{"formula": "Rh₅Cd", "sg": "P4/mmm, No. 123", "case": "+2.4% uniaxial strain along [110], other dimensions held", "xc": "WC", "DOS within ~0.2 eV of E_F [states/eV per atom]": 1.386}
{"formula": "SrBiAsO₆", "sg": "P312, No. 149", "case": "-1.2% biaxial strain in the (0001) plane", "xc": "r2SCAN+D3(BJ)", "E(ε) − E(0) [meV per atom]": 3.740, "mean in-plane normal stress in the tension-positive convention [GPa]": -3.581}
{"formula": "HfZrAg", "sg": "I4mm, No. 107", "xc": "DFT (PBEsol)", "DOS within ~0.2 eV of E_F [states/eV per atom]": 0.517, "average Fermi velocity [10⁵ m/s]": 4.403, "G_H [GPa]": 49.40, "Young's modulus (Voigt–Reuss–Hill average) [GPa]": 130.1, "elastic tensor component C11 [GPa]": 183.8, "elastic tensor component C12 [GPa]": 65.01}
{"formula": "Ca2Al3", "sg": "Immm", "xc": "hybrid DFT (HSE06)", "formation energy per atom [eV per atom]": -0.23}
{"formula": "MoCu₂", "sg": "I4/mmm, No. 139", "xc": "DFT (PBEsol)", "remark": "without LO-TO splitting", "maximum zone-center phonon frequency (no LO-TO splitting) [cm⁻¹]": 236}
{"formula": "HfRh2Ga", "sg": "I4/mmm", "xc": "DFT (r2SCAN)", "ρ_calc [g/cm^3]": 12.30, "mean nearest-neighbour distance [Å]": 2.712, "mean separation ⟨d⟩ between gallium and its 8 closest neighbors [Å]": 2.712}
{"formula": "CdHg₂In₃Sb₃Se₃", "sg": "Cm, No. 8", "xc": "DFT (r2SCAN)", "mean atomic volume [Å^3/atom]": 32.5}
{"formula": "Mg5CdZn2O8", "sg": "P4/mmm", "xc": "DFT (PBEsol)", "ε(0)": 18.7}
{"formula": "AgCuGa₂Se₄", "sg": "I4̄, No. 82", "case": "at 6 GPa", "xc": "evGW0@r2SCAN", "calculated E_gap [eV]": 1.48}
{"formula": "Fe₃RuPt₄", "sg": "I4/mmm, No. 139", "xc": "MACE-MPA-0 (machine-learned potential)", "remark": "not the ground state", "mean atomic volume [Å^3/atom]": 14.3}
{"formula": "Hf2SnS3Se3", "sg": "P3m1", "case": "-1.5% biaxial strain in the (0001) plane", "xc": "vdW-DF-C09", "E(ε) − E(0) [meV per atom]": 5.135, "mean in-plane normal stress in the tension-positive convention [GPa]": -2.387}
{"formula": "MoPt₄", "sg": "I4/m, No. 87", "case": "+1% biaxial strain in the (001) plane", "xc": "DFT (r2SCAN)", "ε_zz (z normal to the (001) plane) [%]": -1.099}
{"formula": "Mg3Zn3S2Te3Se", "sg": "Cm", "case": "-2% uniaxial strain along [010]", "xc": "DFT (r2SCAN)", "remark": "without LO-TO splitting", "maximum zone-center phonon frequency (no LO-TO splitting) [cm⁻¹]": 336}
{"formula": "WMnFeAl", "sg": "F-43m", "case": "+2% biaxial strain in the (001) plane, other dimensions held", "xc": "DFT (PBEsol)", "DOS within ~0.2 eV of E_F [states/eV per atom]": 0.267, "average Fermi velocity [10⁵ m/s]": 2.136, "E(ε) − E(0) [meV per atom]": 18.12, "mean in-plane normal stress in the tension-positive convention [GPa]": 11.36}
{"formula": "Ta₂SnVS₈", "sg": "Pmm2, No. 25", "xc": "r2SCAN+D3(BJ)", "mean atomic volume [Å^3/atom]": 20.2}
{"formula": "Ca2ZnAsSb", "sg": "Cmc21", "xc": "DFT (r2SCAN)", "hole effective mass m_h* harmonically averaged over directions [m_0]": 0.394}
{"formula": "ordered W₀.₅Mo₀.₅Pt", "sg": "Pmm2, No. 25", "xc": "OFR2", "formation energy per atom [eV per atom]": -0.30}
{"formula": "NaLiSe", "sg": "P4/nmm, No. 129", "xc": "DFT-LDA", "mean atomic volume [Å^3/atom]": 18.8}
{"formula": "PdSnSe2", "sg": "R-3m", "xc": "DFT-LDA", "DOS within ~0.2 eV of E_F [states/eV per atom]": 0.581, "average Fermi velocity [10⁵ m/s]": 7.080}
{"formula": "YRh₂B₂C", "sg": "I4/mmm, No. 139", "xc": "r2SCAN-L", "formation energy per atom [eV per atom]": -0.63}
{"formula": "Ta₂WMoC₄", "sg": "P3m1, No. 156", "case": "on the lattice of Ta2WMoN4", "xc": "MS-PBEl", "DOS within ~0.2 eV of E_F [states/eV per atom]": 0.583}
{"formula": "Sc2InYN4", "sg": "P2/m", "xc": "DFT (PBEsol)", "remark": "without LO-TO splitting", "maximum zone-center phonon frequency (no LO-TO splitting) [cm⁻¹]": 610}
{"formula": "SrCaIr₄Ge₄", "sg": "Cmmm, No. 65", "xc": "PBEsol+SOC", "DOS within ~0.2 eV of E_F [states/eV per atom]": 0.278}
{"formula": "zinc sulfide", "sg": "P6₃mc, No. 186", "case": "+1% uniaxial strain along [1-100]", "experimental value": "unstrained ZnS (16-layer polytype, P63mc): volume 19.78 Å³/atom (diffraction)", "xc": "Stillinger-Weber (force field)", "mean atomic volume [Å^3/atom]": 19.8}